Computed values

- calcite-type FeBO3 (R-3c): PBE+D3 (remark: D3 may have made this false) lattice constant a 4.668 angstrom, unit cell dimension c 14.602 angstrom; vs measured: a = 4.628, c = 14.488 Å (calcite type, 298 K, X-ray powder diffraction)
- triclinic tetratitanium heptoxide (P1̄): PBE lattice constant a 5.626 angstrom, unit cell dimension b 6.948 angstrom, unit cell dimension c 7.168 angstrom, unit-cell parameter α 64.21 °, β 71.06 °, angle between the a and b axes 75.06 °; vs measured: a = 5.593 Å (X-ray diffraction, on the paper's own axes)
- A15 Zr₃Au (Pm3̄n): r2SCANh lattice constant a 5.506 angstrom; vs measured: a = 5.482 Å (A15)
- L12 YPt₃: revPBE+D3 lattice constant a 4.050 angstrom; vs measured: a = 4.075 Å (ordered Cu3Au type)
- full-Heusler Ni₂NbSn: optB88-vdW lattice constant a 6.194 angstrom; vs measured: a = 6.156 Å (diffraction)
- A15 vanadium-gallium: HSE06+D3 lattice constant a 4.780 angstrom; vs measured: a = 4.816 Å (A15)
- delafossite CoPdO2 (R-3m): vdW-DF3-opt2 lattice constant a 2.834 angstrom, unit cell dimension c 17.759 angstrom; vs measured: a = 2.83, c = 17.73 Å (3R delafossite, 300 K)
- Cr5Si3 (I4/mcm): revPBE+D3 lattice constant a 8.935 angstrom, unit cell dimension c 4.499 angstrom; vs measured: a = 9.188, c = 4.65 Å (T1 tetragonal)
- AlB2-type LuB2 (P6/mmm): r2SCAN+rVV10 lattice constant a 3.224 angstrom, unit cell dimension c 3.680 angstrom; vs measured: a = 3.246, c = 3.704 Å (hexagonal)
- pseudowollastonite-type strontium metasilicate: SCAN lattice constant a 12.289 angstrom, unit cell dimension b 7.123 angstrom, unit cell dimension c 10.856 angstrom, β 111.57 °; vs measured: a = 12.305, b = 7.129, c = 10.861 Å (single crystal, single-crystal diffraction, on the paper's own axes)
- Cs2In2(Te4O10)(TeO3)2 (P-1): LAK lattice constant a 5.882 angstrom, unit cell dimension b 7.838 angstrom, unit cell dimension c 11.472 angstrom, unit-cell parameter α 79.92 °, β 89.34 °, angle between the a and b axes 69.46 °
- 1T-HfTe2 (P-3m1): optB88-vdW lattice constant a 3.982 angstrom, unit cell dimension c 6.763 angstrom; vs measured: a = 3.949, c = 6.651 Å (octahedral coordination)